First-principles data

r2SCAN gives AsK₃S₄ [I4̄2m, tetragonal] (remark: doubtful) a CBM effective mass of 0.80 m_e.
r2SCAN predicts that Cd₃SSnTe₃ [P3m1, trigonal] has an E_form of -0.47 eV atom⁻¹.
PBEsol predicts that TiCo3 [I4/mmm] has a volume of 11.3 Å³/atom. When TiCo3 (Pm-3m) is measured, the volume is 11.38 Å³/atom (diffraction).
MVS predicts that Co₂NpSi₂ [I4/mmm, tetragonal] (remark: not the ground state; doubtful) has a magnetic moment per atom of 0.31 μ_B/atom.
MGGAC gives Co₄Ir₂MoW [Amm2, orthorhombic] a magnetic moment per atom of 0.49 μ_B/atom.
r2SCAN gives B₄CaO₇ [Cmcm, orthorhombic] a distance from boron to the furthest atom in its first coordination sphere of 1.630 Å.
HSE06@PBE gives O₆Si₂Sn [C222, orthorhombic] (-2.4% (001) biaxial strain) a calculated E_gap of 5.13 eV.
r2SCAN gives Ge₂Pd₂SeTe [P2₁, monoclinic] a theoretical density of 7.824 g/cm³, a mean nearest-neighbor separation of 2.531 Å, a lattice parameter a of 6.208 Å, a unit-cell edge length b of 6.218 Å, a c of 6.210 Å and a lattice parameter β (conventional cell) of 90.76 deg.
PBEsol predicts that AgV₇ [I4/mmm, tetragonal] has an electronic DOS in a window of about ±0.2 eV centered on the Fermi energy of 1.052 states/eV per atom.
HSE06+D3(BJ) predicts that MoNbSe₄ [Pmmn, orthorhombic] (remark: doubtful: it includes the strain energy of another functional's geometry) has an E_form of -0.82 eV atom⁻¹.
r2SCAN gives CoNi₃Sn₆Y [Cm, monoclinic] (-2% (001) biaxial strain) a volume of 19.1 Å³/atom.
LDA predicts that C₆H₅ClN₂ [P1̄, triclinic] (remark: doubtful: it includes the strain energy of another functional's geometry) has an E_form of -0.08 eV atom⁻¹.
BEEF-vdW predicts that HfPd₁₀V [C2/m, monoclinic] has an electronic DOS in a window of about ±0.4 eV centered on the Fermi energy of 0.861 states/eV per atom, a spin polarization near the Fermi level of 26.93 % and a max. atomic spin moment ms of 1.360 Bohr magnetons.
PET-OMat-S (machine-learned potential) gives Ru8Ga [I4/mmm] (remark: without LO-TO splitting) a highest optical phonon frequency at Γ of 232 cm^-1.
MS-B86bl gives LiAg2NbSe4 [P-42m] (remark: doubtful) a directional harmonic mean hole mass ⟨1/mh*⟩⁻¹ of 0.711 m_e.
GLLB-SC predicts that Cl₂HY [P6₃/mmc, hexagonal] (+0.5% axial strain in the [11̄00] direction) has a directional harmonic mean hole mass ⟨1/mh*⟩⁻¹ of 2.975 m_e.